crystal	symmetry	case	functional	remark	result	experimental value
AlRe2	I4/mmm, No. 139	single point on the r2SCAN geometry	RPA	-	E_form -0.25 eV per atom	-
EuSe2	I4/mcm	-	vdW-DF2	-	length of lattice vector a 6.595 Å; lattice parameter c 7.921 Å	a = 6.396, c = 7.859 Å (tetragonal, single crystal, 273 K, single-crystal X-ray diffraction)
columbite-(Mn) (Nb2MnO6)	-	-	DFT (LDA)	-	V/N 11.0 Å³ per atom	volume 11.73 Å³/atom (diffraction)
hexagonal Pd2Ge	P-62m	-	OFR2	-	E_form -0.53 eV per atom	-
orthorhombic perovskite AlScO3	-	-	vdW-DF2	-	G (polycrystalline average) 110 GPa; polycrystalline elastic modulus E 277 GPa; isotropic transverse contraction ratio 0.262; elastic stiffness c11 399 GPa; elastic stiffness c12 138 GPa; elastic stiffness c13 112 GPa	shear modulus 140 GPa (perovskite, isotropic aggregate)
Ti10SrBa9O30	P4, No. 75	-	PBE0	-	E_form -3.26 eV per atom	-
zircon-type YAsO4	I41/amd	-	SCAN	-	computed band-gap energy 4.71 eV	-
CrAg2O4	Pnma, No. 62	-	DFT (PBE)	-	length of lattice vector a 10.287 Å; b lattice parameter 7.011 Å; lattice parameter c 5.646 Å	a = 10.063, b = 7.029, c = 5.54 Å (diffraction, on the paper's own axes)
α-CuSCN	-	-	HSE06+D3	-	V/N 16.1 Å³ per atom	volume 16.53 Å³/atom (diffraction)
pyrite-type OsS2	-	-	rVV10	-	length of lattice vector a 5.734 Å	a = 5.63 Å (C2 (pyrite type), diffraction)
Ba2Cu3O4Cl2	I4/mmm	-	revPBE	-	E_form -1.44 eV per atom	-
calomel (HgCl)	-	-	PET-OMAD, harmonic, on a structure that the potential relaxed and DFT didn't	without LO-TO splitting	highest-frequency Γ mode without LO–TO splitting 268 1/cm	highest zone-centre phonon 279 cm⁻¹ (Raman and infrared spectroscopy)
rock-salt NbC	Fm-3m	-	optB86b-vdW	-	bulk elastic modulus 310 GPa	bulk modulus 296 GPa
ReK2H9	P-62m, No. 189	-	rVV10	-	length of lattice vector a 9.449 Å; lattice parameter c 5.470 Å	a = 9.599, c = 5.549 Å (diffraction)
NaOsO3	Pnma	-	r2SCAN+D4	-	bulk elastic modulus 169 GPa	bulk modulus 152 GPa (orthorhombic perovskite, synchrotron XRD compression to 41 GPa)
Cs5P5Se12	P-4, No. 81	-	vdW-DF2	-	computed band-gap energy 0.97 eV	optical gap 2.17 eV (approximate, absorption edge)
chalcanthite (CuSO4·5H2O)	-	-	B3LYP	-	spin moment at the Cu site 0.80 μ_B	-
Ba3MgTa2O9	P-3m1	-	r2SCAN+D4	-	length of lattice vector a 5.769 Å; lattice parameter c 7.089 Å	a = 5.774, c = 7.095 Å (perovskite, ceramic)
dioptase (CuSiO3·H2O)	-	-	r2SCAN+U	-	bulk elastic modulus 99 GPa	-
wittichenite (Cu3BiS3)	-	-	DFT (r2SCAN)	-	highest Γ-point phonon frequency including LO-TO splitting 346 1/cm	-
Ti5Si3	P63/mcm	-	MS2	-	G (polycrystalline average) 104 GPa; polycrystalline elastic modulus E 255 GPa; isotropic transverse contraction ratio 0.218; elastic stiffness c11 306 GPa; elastic stiffness c12 116 GPa; elastic stiffness c13 54.6 GPa	shear modulus 96 GPa (single crystal, Hill average of elastic constants measured by resonance), Young's modulus 225 GPa (Mn5Si3 type), Poisson's ratio 0.22 (hexagonal D88 (Mn5Si3 type), single crystal, derived from measured single-crystal elastic constants), C11 285 GPa (hexagonal Ti5Si3, 298 K), C12 106 GPa (single crystal, rectangular parallelepiped resonance), C13 53 GPa
W5Si3-type Cr5Si3	-	-	HSE06+D3	-	V/N 12.8 Å³ per atom	volume 12.18 Å³/atom (diffraction)
filled skutterudite Fe4CeP12	Im-3, No. 204	-	r2SCAN+rVV10	-	elastic stiffness c33 383 GPa; elastic stiffness c44 141 GPa; elastic stiffness c66 141 GPa	-
A15 Mo3Si	-	-	PBE0	-	bulk elastic modulus 279 GPa	-